Simulation summary

Formula & Space group & System & Theory & Remark & Result & expt. \\
\hline
C$_{4}$O$_{2}$Se$_{4}$ & P2$_{1}$/c & +1.5% biaxial strain in the (010) plane, other dimensions held & DD-RSH-CAM & - & computed min. direct gap 4.798 eV & - \\
indium gallium scandium arsenide (In$_{4}$GaScAs$_{6}$) & Pmm2 & - & HSE06 & - & computed min. direct gap 1.042 eV & - \\
scandium gallium yttrium nitride (ScGa$_{2}$YN$_{4}$) & Pmm2 & - & HSE06 & - & atomic volume 13.7 Å³ per atom & - \\
manganese germanide (Mn$_{3}$Ge) & Pm$\bar{3}$n & - & MACE-MPA-0 (machine-learned potential) & - & VRH shear modulus G 59.86 GPa; modulus of elasticity (Hill average) 153.8 GPa; elastic constant C$_{11}$ 248.5 GPa; elastic constant C$_{12}$ 54.61 GPa; elastic constant C$_{44}$ 42.89 GPa; Poisson's ratio (Hill) 0.285 & - \\
Au3VTe4 & P-42m & - & rSCAN & - & density of electronic states g(E) within roughly 0.2 eV on either side of the Fermi level 0.229 states/eV per atom & - \\
C$_{8}$H$_{5}$ClN$_{4}$ & P$\bar{1}$ & at 1.5 GPa & rVV10 & - & atomic volume 9.9 Å³ per atom & C8H5ClN4 (P-1) at ambient pressure: volume 11.48 Å³/atom (187 K, diffraction) \\
Ba6Bi3Se2 & I4/mmm & - & BEEF-vdW & - & formation energy -1.20 eV/atom & - \\
intermetallic NbTiIr$_{6}$ & P$\bar{6}$m2 & - & PET-OMAD-S (machine-learned potential) & - & VRH shear modulus G 166.3 GPa; modulus of elasticity (Hill average) 425.1 GPa; elastic constant C$_{11}$ 549.5 GPa; elastic constant C$_{12}$ 221.1 GPa; elastic constant C$_{13}$ 177.9 GPa; elastic constant C$_{33}$ 622.4 GPa & - \\
Li$_{2}$MoF$_{6}$ (lithium hexafluoromolybdate(IV)) & P312 & - & LDA & - & total magnetic moment per atom 0.22 Bohr magnetons per atom & - \\
Cu2C3S3 & P-1 & at 6 GPa & HSE06 & - & density of electronic states g(E) within roughly 0.4 eV on either side of the Fermi level 0.132 states/eV per atom & - \\
intermetallic CoFe$_{4}$Ni$_{3}$ & C2 & - & r2SCAN & - & total magnetic moment per atom 1.93 Bohr magnetons per atom & - \\
Hf2VSe4Te2 & C2/m & at 3 GPa & r²SCAN+D3(BJ) & - & atomic volume 23.6 Å³ per atom & - \\
intermetallic HfWMn$_{4}$ & F$\bar{4}$3m & - & MS2 & - & atomic volume 12.6 Å³ per atom & - \\
magnesium yttrium tantalum oxide (Mg$_{2}$YTaO$_{6}$) & R3 & - & MACE-MPA-0 (machine-learned potential) & - & atomic volume 12.0 Å³ per atom & - \\
CmPt$_{2}$ & Fd$\bar{3}$m & - & HSE06 & - & total magnetic moment per atom 2.37 Bohr magnetons per atom & - \\
intermetallic Ag$_{2}$CoNiAl$_{4}$ & P4mm & on the lattice of Ru2CoNiAl4 & PET-OMat-S (machine-learned potential) & - & VRH shear modulus G 59.00 GPa; modulus of elasticity (Hill average) 160.9 GPa; elastic constant C$_{11}$ 217.6 GPa; elastic constant C$_{12}$ 193.7 GPa; elastic constant C$_{13}$ 167.5 GPa; elastic constant C$_{33}$ 283.1 GPa & - \\
Pb2SnSTeSe & Cmcm & - & r2SCAN & - & formation energy -0.47 eV/atom & - \\
MgZnHg$_{2}$SeTe$_{3}$ & Amm2 & - & HSE06 & - & density 6.278 g/cm3; mean nearest-neighbour distance 2.666 Å; lattice constant a 8.904 Å; cell length b 8.958 Å; cell parameter along the c axis 12.64 Å & - \\
SiH4 & C2/c & at 2 GPa & r²SCAN0 & - & computed band gap 7.50 eV & - \\
InAl$_{2}$BAs$_{4}$ & Cm & - & PBEsol & doubtful: the gap is so narrow that the bands may be crossed or inverted & computed band gap 0.05 eV & - \\
intermetallic V$_{3}$Zn$_{2}$ & I4/mmm & +0.5% uniaxial strain along [110] & r2SCAN & - & average lateral strain -0.264 % & - \\
Au$_{2}$HgSiSTe$_{3}$ & Cm & - & PBEsol & - & density 7.826 g/cm3; mean nearest-neighbour distance 2.451 Å; lattice constant a 8.902 Å; cell length b 8.642 Å; cell parameter along the c axis 7.177 Å; cell angle beta (conventional cell) 127.1 ° & - \\
intermetallic Fe$_{14}$MnCo & I4/mmm & - & PBEsol & - & formation energy 0.02 eV/atom & - \\
Zr$_{2}$GeC MAX phase & - & - & PBEsol & - & density of electronic states g(E) within roughly 0.2 eV on either side of the Fermi level 0.353 states/eV per atom; VRH shear modulus G 93.47 GPa; modulus of elasticity (Hill average) 233.6 GPa; elastic constant C$_{11}$ 266.7 GPa; elastic constant C$_{12}$ 86.64 GPa; elastic constant C$_{13}$ 106.9 GPa & - \\
intermetallic TiPdHg$_{2}$ & P4/mmm & - & r²SCAN+SOC & not the ground state & total magnetic moment per atom 0.49 Bohr magnetons per atom & - \\
intermetallic Pt$_{2}$HgSn$_{4}$ & R$\bar{3}$m & - & r²SCAN+rVV10 & - & density of electronic states g(E) within roughly 0.2 eV on either side of the Fermi level 0.328 states/eV per atom & - \\
zirconium palladium silicide (ZrPdSi) & Pnma & - & r2SCAN & - & lattice constant a 6.635 Å; cell length b 3.900 Å; cell parameter along the c axis 7.612 Å; density 7.612 g/cm3; mean nearest-neighbour distance 2.577 Å; smallest first-neighbour distance of silicon 2.485 Å & a = 6.59, b = 3.89, c = 7.57 Å (quoted from experiment, on the paper's own axes) \\
Mg2Al2Se3Te2 & P-3m1 & - & rev-vdW-DF2 & without LO-TO splitting & highest-frequency Γ mode without LO–TO splitting 450 1/cm & - \\
ordered Cd$_{0.75}$Hg$_{0.25}$S & R3m & - & MN15 & - & computed min. direct gap 2.754 eV; median optical transition energy E$_{med}$ 8.012 eV & - \\
C$_{5}$H$_{3}$Cl$_{2}$N & Fmm2 & - & GW (G0W0 from r²SCAN) & - & computed band gap 6.40 eV & - \\
ordered ZrS$_{0.5}$Se$_{1.5}$ & Cm & - & rVV10 & doubtful: it relaxed to a cell whose proportions differ from the given one's by over 8% & formation energy -1.09 eV/atom & - \\
intermetallic PtCo$_{2}$PdNi$_{4}$ & P$\bar{4}$m2 & - & SevenNet-l3i5 (machine-learned potential) & - & bulk modulus 205 GPa & - \\